Calculated properties

hexagonal Ge2SiC [P-6m2], at a pressure of 6 GPa by rev-vdW-DF2 -> V/N 16.5 Å^3/atom
CdHgSeTe [P3m1] by Stillinger-Weber (force field) -> V/N 30.9 Å^3/atom
Mg10GeBi [C2], +1.6% biaxial strain in the (001) plane by AM05 -> V/N 22.8 Å^3/atom
beta-silicon nitride by PET-MAD-S 1.6 (machine-learned potential) -> V/N 10.4 Å^3/atom; vs experiment: volume 10.39 Å³/atom (150 K, diffraction)
orthorhombic Ba2Fe4P3Br3 [Amm2], -1.5% [100] uniaxial strain by PET-OMat-S (machine-learned potential) -> V/N 23.8 Å^3/atom
rhombohedral Cd3Mn2Te5 [R-3m], +0.75% [11-20] uniaxial strain by MACE-MPA-0 (machine-learned potential) (remark: not the ground state) -> V/N 27.4 Å^3/atom
Ti2MoAlC2 [P63mc], -2% biaxial strain in the (11-20) plane by DFT-PBE -> V/N 12.1 Å^3/atom
tetragonal TaVO5 [I4mm] by PET-MAD-S 1.6 (machine-learned potential) -> V/N 16.9 Å^3/atom; vs experiment: TaVO5 (Pnma): volume 16.19 Å³/atom (diffraction)
rhombohedral HfNbCN [R3m], +3% isotropic strain within the (0001) plane by PET-MAD-S 1.6 (machine-learned potential) -> V/N 12.0 Å^3/atom
Na2Li4MnO5 [I4mm] by PBE+U -> V/N 10.9 Å^3/atom
monoclinic ZrSi2N4 [Pm], +1% [100] uniaxial strain by DFT-PBE -> V/N 12.5 Å^3/atom
orthorhombic SnPbO3 [Amm2] by CHGNet 0.3.0 (machine-learned potential) -> V/N 14.3 Å^3/atom; vs experiment: SnPbO3 (Fd-3m): volume 15.39 Å³/atom (diffraction)
tetragonal PbSi2Ge3 [I-4m2], atomic ordering with I-4m2 symmetry by MACE-MPA-0 (machine-learned potential) -> V/N 24.6 Å^3/atom
anti-NiAs-type niobium nitride, P63/mmc starting geometry (form 2) by DFT-PBEsol -> V/N 10.4 Å^3/atom; vs experiment: volume 10.55 Å³/atom (diffraction)
hexagonal close-packed technetium by DFT-PBEsol -> V/N 14.0 Å^3/atom; vs experiment: volume 14.30 Å³/atom (diffraction)
tetragonal Ge3C [P-4m2], -2.4% isotropic strain within the (110) plane by GFN1-xTB (tight binding) -> V/N 17.6 Å^3/atom
trigonal Cr2NbMoN4 [P3m1] by rSCAN -> V/N 9.2 Å^3/atom
Ca3PCl3 perovskite by DFT-PBEsol -> V/N 25.4 Å^3/atom; vs experiment: volume 26.22 Å³/atom (diffraction)
Ti2C [Fd-3m], -1.5% biaxial strain in the (001) plane by PET-OMat-S (machine-learned potential) -> V/N 13.3 Å^3/atom
rhombohedral Cs2Cd2Br3F3 [R-3m] by SevenNet-0 (machine-learned potential) -> V/N 26.9 Å^3/atom
tetragonal CeNi2Ge2 [I4/mmm] by PET-OMat-S (machine-learned potential) -> V/N 16.7 Å^3/atom
monoclinic LiCoF4 [P2_1/c], -3% [100] uniaxial strain by MACE-MPA-0 (machine-learned potential) (remark: not the ground state) -> V/N 11.5 Å^3/atom; vs experiment: unstrained LiCoF4 (P21/c): volume 10.65 Å³/atom (diffraction)
hexagonal LaSb2As3 [P-6m2], +0.75% isotropic strain within the (10-10) plane by PET-OMAD-S (machine-learned potential) -> V/N 26.0 Å^3/atom
rhombohedral ordered In0.5Ga0.5S [R3m] by r²SCAN+D3(BJ) -> V/N 23.7 Å^3/atom
orthorhombic GdNi [Cmcm] by MACE-MPA-0 (machine-learned potential) -> V/N 20.7 Å^3/atom; vs experiment: volume 20.62 Å³/atom (diffraction)
monoclinic Co3Bi2S2 [C2/m] by DFT-PBE -> V/N 18.4 Å^3/atom
rhombohedral Bi2RuFeO6 [R3] by DFT-PBEsol -> V/N 12.1 Å^3/atom
Zn2InGaO5 [P63/mmc], +3% biaxial strain in the (0001) plane by SevenNet-l3i5 (machine-learned potential) -> V/N 12.6 Å^3/atom
monoclinic ordered Ge0.5Si0.5O2 [Cc] by revPBE -> V/N 15.7 Å^3/atom
TiCo2Ta [P4/mmm] by EAM (force field) (remark: not the ground state) -> V/N 14.1 Å^3/atom
Cd3ZnSeTe3 [R3m] by DFT-r2SCAN -> V/N 31.9 Å^3/atom
heazlewoodite (nickel subsulfide) by DFT-PBE -> V/N 13.5 Å^3/atom; vs experiment: volume 13.60 Å³/atom (diffraction)